When MgZrPd2 (space group Cmmm, #65) is calculated with r2SCAN, the mean atomic volume is 17.3 A^3/atom.
When TiNiAl6 (space group C2/m, #12) (C2/m ordering, 83% unlike pairs) is calculated with MEAM (force field) (remark: doubtful: it relaxed to a cell whose proportions differ from the given one's by over 8%), the mean atomic volume is 15.3 A^3/atom.
We ran PBEsol on InB2As3 (space group P63mc, #186) and found that its mean atomic volume is 17.6 A^3/atom.
We ran MACE-MPA-0 (machine-learned potential) on ZrPd2PtSi4 (space group Pm) and found that its heat of formation is -0.55 eV atom⁻¹.
When PrMo2Si2C (space group P4/mmm, #123) ((001) biaxial strain, ε_∥ = -2.25%, ε_⊥ = 0) is calculated with r2SCAN, the average nearest-neighbor distance is 2.280 Å, the minimum first-shell distance around Mo is 2.065 Å and the first-shell Mo bond distance (max.) is 2.065 Å.
When LuCuSb2 (space group P4/nmm) is calculated with SG4, the heat of formation is -0.58 eV atom⁻¹.
We ran PBEsol on Sr2MgO2I2 (space group C2/m, #12) and found that its direction-averaged hole mass m_h (harmonic mean) is 1.146 m_e, its isotropic shear modulus μ (Hill approximation) is 17.95 GPa, its VRH Young's modulus is 45.96 GPa, its Poisson's ratio (Voigt–Reuss–Hill average) is 0.281 and its longitudinal sound speed in the polycrystalline material is 3.515 km/s.
When ordered Ta0.25Nb0.75B (space group Pm-3m, #221) is calculated with SG4, the average DOS within approximately ±0.2 eV of the Fermi level is 0.212 states/eV per atom.
When Ca2Pd3AgSn4 (space group P-4m2, #115) is calculated with LAK (remark: doubtful: the k-mesh, or the interpolation on it, may be too coarse), the average DOS within approximately ±0.2 eV of the Fermi level is 0.406 states/eV per atom.
We ran N12 on B8 beryllium telluride and found that its mean atomic volume is 18.6 A^3/atom.
We ran optB88-vdW on omega-titanium ([0001] axis strained uniaxially by +0.5%) and found that its average Fermi velocity is 2.225 10⁵ m/s.
We ran r2SCAN+rVV10 on Ti4C2AsSe (space group P-6m2, #187) and found that its heat of formation is -1.18 eV atom⁻¹.
We ran PBEsol on NiCo6In (space group P4/mmm, #123) and found that its lowest zone-center optical phonon frequency (negative if imaginary) is 84.22 1/cm.
In experiments on NiPt (P4/mmm), the formation enthalpy is -19 kJ/mol (298 K, calorimetry). When NiPt (space group Amm2, #38) is calculated with PBEsol, the heat of formation is -0.01 eV atom⁻¹.
When tantalum arsenide (space group I41md, #109) (shear strain of +3.6% between the [110] and [001] directions) is calculated with SOGGA, the E(ε) − E(0) is 5.956 meV per atom and the shear stress τ is 3.294 GPa.
We ran optB88-vdW on Ge2BiNbO6 (space group R3, #146) (in the unit cell of Sn2BiNbO6) and found that its electron band mass is 3.68 m_e.
Measurements on Se (trigonal, P3121) find a hole mass of 1.4 m_e (density-of-states). When selenium (space group C2221, #20) is calculated with rev-vdW-DF2, the direction-averaged hole mass m_h (harmonic mean) is 0.769 m_e.
We ran PET-OMat-S (machine-learned potential) on RhPdIn2 (space group P4/mmm, #123) (P4/mmm starting geometry (form 2)) and found that its elastic modulus C44 is 57.55 GPa, its total energy with respect to the P4/mmm structure (form 1) is -7.01 meV per atom, its Poisson's ratio (Voigt–Reuss–Hill average) is 0.370, its longitudinal sound speed in the polycrystalline material is 4.080 km/s, its v_t (polycrystal) is 1.853 km/s and its Θ_D (elastic) is 239.5 K.
We ran TASK on InBiSe2 (space group R3m) (+1.5% uniaxial strain along [1-100]) and found that its direction-averaged hole mass m_h (harmonic mean) is 0.222 m_e.
When titanium monoxide (space group P-62m, #189) is calculated with r2SCAN, the average DOS within approximately ±0.2 eV of the Fermi level is 0.109 states/eV per atom.
We ran PBEsol on Si4Se5O (space group C2/m, #12) and found that its average O-site bond length (6 nearest neighbors) is 2.467 Å.
We ran LDA on Ir3RuO8 (space group Immm, #71) (remark: doubtful: it includes the strain energy of another functional's geometry) and found that its heat of formation is -1.33 eV atom⁻¹.
We ran MS-PBEl on A15 Nb3Sn (space group Pm-3n) (+0.8% uniaxial strain along [001]) and found that its average DOS within approximately ±0.2 eV of the Fermi level is 1.338 states/eV per atom.
We ran MN15-L on CrRh3 (space group Pm-3m, #221) ([111] axis strained by +3.6%, remaining dimensions unchanged) (remark: doubtful) and found that its calculated E_g is 0.00 eV.